Computed values

DFT (LDA) run on 3R-MoS₂ (space group R3m, No. 160), isolated sheet, 1 layer finished: ionization energy = 6.2 eV; vs measured: MoS2 (2H monolayer, P63/mmc): ionisation energy 6.02 eV (monolayer, UPS)
DFT-PBEsol run on 2H-SiC (space group P6₃mc, No. 186), (101̄0) slab, 13.3 Å film, hydrogen-capped finished: ionization energy = 4.9 eV
DFT-PBEsol run on BeGePAs (space group R3m), (11-20) surface, 3.8 Å film finished: ionization energy = 5.6 eV
DFT-PBE run on GeSi₂ (space group P3m1, No. 156), (112̄0) slab, 7.9 Å film, hydrogen-capped finished: ionization energy = 4.7 eV
DFT-PBEsol run on Ruddlesden-Popper CdRb₂Cl₄, (100) slab, 5.2 Å film finished: ionization energy = 6.4 eV
LAK run on B4 MgS, (101̄0) slab, 3.5 Å film finished: ionization energy = 6.6 eV
DFT-PBEsol run on MgSiO3, (100) film, about 10 Å thick (on the ordered crystal's own axes), with Ti for the outermost Si finished: ionization energy = 6.9 eV
HSE06@PBE run on In2Ga3P5 (space group Cm), (010) surface, 8.0 Å film finished: ionization energy = 5.7 eV
DFT-HSE06 run on galena (PbS), (110) slab, 8.5 Å film finished: ionization energy = 5.2 eV; vs measured: PbS (Fm-3m): ionisation energy 5 eV (photoemission threshold)
HSEsol run on ZnIn2S4, sheet (remark: doubtful) finished: ionization energy = 7.1 eV
DFT-PBEsol run on InScN₂, thin (010)-oriented layer, about 9 Å thick, with Al for the outermost Sc finished: ionization energy = 4.8 eV
DFT-HSE06 run on HfS₂ (space group P6₃/mmc, No. 194), isolated sheet, 2 layers finished: ionization energy = 7.3 eV
DFT-PBEsol run on AlN, (101̄0) slab, 10.8 Å film finished: ionization energy = 5.7 eV; vs measured: AlN (P63mc): ionisation energy 9.5 eV (air-exposed epitaxial film, unchanged after sputter and anneal, synchrotron ARUPS)
DFT-PBE run on rhombohedral WS₂, isolated sheet, 2 layers (remark: doubtful) finished: ionization energy = 5.3 eV; vs measured: WS2 (R3m): ionisation energy 5.74 eV (film, 1 layer)
DFT-PBE run on Mo₃NaSe₃ (space group P6₃/m, No. 176), (0001) slab, 8.9 Å film finished: ionization energy = 4.5 eV
DFT-PBE run on β-NaFeO2-type MgSiN₂, (100) slab, 13.3 Å film finished: ionization energy = 4.8 eV